DFT results

Task: estimate the r2SCAN result for the SC16 gallium arsenide(001) surface (10.6 Å film).
Answer: mean distance to the nearest neighbour 2.399 Å, distance between the film's outermost nuclei 8.967 Å and shortest distance between two atoms 2.371 Å

Task: estimate the LDA result for SiGeN₂O (#4) (remark: doubtful: it includes the strain energy of another functional's geometry).
Answer: energy of mixing from Si2N2O and Ge2N2O in the Cmc21 structure 3.659 meV/atom

Q: What does PBEsol give for the (10-10) surface of EuIn2Bi2 (P-3m1) (4.6 Å film)?
A: The largest spin moment on one atom is 6.832 μB.

Task: estimate the PBEsol result for the WPt₃(100) surface (#139) (3.9 Å film) (remark: doubtful: it includes the strain energy of another functional's geometry).
Answer: surface energy 2.58 J/m²

Task: estimate the PBE result for Nb₂WO₈ (#65).
Answer: volume 12.1 Å³ per atom

Q: What does PET-MAD-S 1.6 (machine-learned potential) give for BaCdAsF (P4/nmm)?
A: The formation energy is -2.11 eV per atom.

Q: What does LDA give for the B₄N₃P(010) surface (#8) (4.1 Å film)?
A: The ionization potential is 6.39 eV.

When In (I4/mmm) is measured, the mean surface energy is 0.63 J/m² (generally measured just below melting point).
Q: What does PET-OMat-S (machine-learned potential) give for the fcc indium(001) surface (21.6 Å film)?
A: The surface energy is 0.30 J/m².

As measured, TaN (P63/mmc) has a volume of 9.89 Å³/atom (diffraction).
Task: estimate the MACE-MPA-0 (machine-learned potential) result for tantalum nitride (TaN) (#194).
Answer: volume 10.8 Å³ per atom

Q: What does rev-vdW-DF2 give for a two-dimensional (2D) nanosheet of scacchite (manganese(II) chloride) (#166) (3 layers) (remark: not the ground state)?
A: The largest spin moment on one atom is 4.436 μB.

Task: estimate the PBE result for ordered Mg₀.₆Cd₀.₄O (#166).
Answer: lattice constant a 3.140 Å, lattice constant c 39.24 Å, density 5.617 g/cm³, mean distance to the nearest neighbour 2.195 Å and mean distance from Cd to its 6 nearest neighbours 2.357 Å

Task: estimate the MACE-MPA-0 (machine-learned potential) result for a substitutional aluminum impurity at the germanium site (site 3 of 3) in ordered Ge₁.₅Si₁.₅N₄ (#9) (1 in 6).
Answer: substitution energy -2.11 eV

Measurements on CuI (F-43m) find an electron affinity of 2.1 eV.
Task: estimate the LDA result for a two-dimensional (2D) nanosheet of tetragonal copper(I) iodide (1 layer).
Answer: electron affinity 2.30 eV

As measured, bulk SiO2 (P42/mnm) has an optical gap of 8.75 eV (single crystal, 290 K, optical absorption threshold).
Task: estimate the HSE06@PBE result for the (001) surface of α-cristobalite SiO2 (P41212) (5.2 Å film).
Answer: calculated smallest direct gap 5.264 eV

Task: estimate the PBE result for the ordered Mg₀.₂₅Cd₀.₇₅S₀.₅Te₀.₅(112̄0) surface (#160) (10.8 Å film) (remark: doubtful: it includes the strain energy of another functional's geometry).
Answer: surface energy 0.24 J/m²

Task: estimate the r2SCAN result for a two-dimensional (2D) nanosheet of TaTiS₂Se₂ (#12) (2 layers).
Answer: work function 5.21 eV